First-principles data

Within r²SCAN, marcasite RuP2 is found to have a calculated lowest direct bandgap of 1.123 eV.
Cd2HgSeTe2 (I-4m2) was studied in GGA-PBE (remark: doubtful: the gap is so narrow that the bands may be crossed or inverted), where its calculated lowest direct bandgap equals 0.024 eV.
ordered Ga0.5Al0.5N (#156) (+1.5% shear strain between [0001] and [1-100]) was studied in HSE06@PBE, where its calculated lowest direct bandgap equals 3.855 eV.
Within GGA-PBEsol, TiSnSi2O8 (C2) (on the lattice of SnSi2GeO8) is found to have a calculated lowest direct bandgap of 3.541 eV.
An atomically thin sheet of Mo3S4Se2 (+0.5% biaxial strain in its plane) was studied in HSE06@PBE, where its calculated lowest direct bandgap equals 2.313 eV.
MgSn2ZnO4 (P4/nmm) (at 4 GPa) was studied in HSEsol, where its calculated lowest direct bandgap equals 1.986 eV.
Within GW (G0W0 from PBEsol), moissanite-6H (SiC) is found to have a calculated lowest direct bandgap of 4.050 eV. As measured, SiC (cubic, F-43m) has a smallest direct gap of 6.0 eV (300 K).
Within r²SCAN, rock-salt CsCl (Fm-3m) (at 2 GPa) is found to have a calculated lowest direct bandgap of 5.703 eV. In experiments on CsCl (Pm-3m) at ambient pressure, the band gap is 8.3 eV.
ordered Zr0.5Ti0.5S2 (#115) (at 4 GPa) was studied in r²SCAN, where its calculated lowest direct bandgap equals 0.570 eV.
ordered GaP0.5As0.5 (#8) (-1% biaxial strain in the (100) plane) was studied in GW (G0W0 from PBE), where its calculated lowest direct bandgap equals 2.008 eV. Measurements on GaP0.5As0.5 (alloy, F-43m) find a smallest direct gap of 2.04 eV (polycrystal, 1e+17 carriers per cm³, 300 K, electroreflectance).
HgZn3Se4 (Cm) was studied in GGA-PBE, where its calculated lowest direct bandgap equals 0.486 eV.
Within r²SCAN, La2BiAl3O9 (#164) is found to have a calculated lowest direct bandgap of 3.474 eV.
stannite-type Cu2CdSiTe4 (at 8 GPa) was studied in r²SCAN, where its calculated lowest direct bandgap equals 1.084 eV.
Within GGA-PBEsol, ordered Sn0.5Si0.5O2 (#46) is found to have a calculated lowest direct bandgap of 2.534 eV.
ordered In0.125Al0.875N (#8) (-0.8% uniaxial strain along [100]) was studied in LDA, where its calculated lowest direct bandgap equals 2.789 eV.
WMoS2Se2 (#6) (+3% biaxial strain in the (001) plane) was studied in rev-vdW-DF2, where its calculated lowest direct bandgap equals 1.264 eV. In experiments on WMoS2Se2 (alloy, P63/mmc), the optical gap is 1.74 eV (nanostructure, UV-Vis absorbance).
Within B3LYP, TiSiC2 (#160) (+1.5% biaxial strain in the (0001) plane) is found to have a calculated lowest direct bandgap of 2.692 eV.
Sc2GaN3 (#139) was studied in LDA, where its calculated lowest direct bandgap equals 0.311 eV.
An atomically thin sheet of ZrSnS2Se2 was studied in HSE (remark: doubtful: the gap is so narrow that the bands may be crossed or inverted), where its calculated lowest direct bandgap equals 0.774 eV.
NaNbO3 (#160) was studied in GW (G0W0 from PBE), where its calculated lowest direct bandgap equals 4.971 eV. As measured, NaNbO3 (Pbcm) has a smallest direct gap of 4.45 eV (295 K, spectroscopic ellipsometry).
Within GW (G0W0 from PBE), HfO2 (#205) is found to have a calculated lowest direct bandgap of 5.849 eV. When HfO2 (monoclinic, P21/c) is measured, the smallest direct gap is 5.61 eV (powder, 300 K, diffuse reflectance).
ScF3 (Pm-3m) was studied in PBE0, where its calculated lowest direct bandgap equals 10.11 eV.
Within r²SCAN, MgF2 (Pa-3) (at 20 GPa) is found to have a calculated lowest direct bandgap of 9.109 eV. Measurements on MgF2 (P42/mnm) at ambient pressure find a band gap of 12.4 eV (reflectance).
Lu4Ti3O12 (#148) (-3% biaxial strain in the (0001) plane, other dimensions held) was studied in r²SCAN, where its calculated lowest direct bandgap equals 3.626 eV.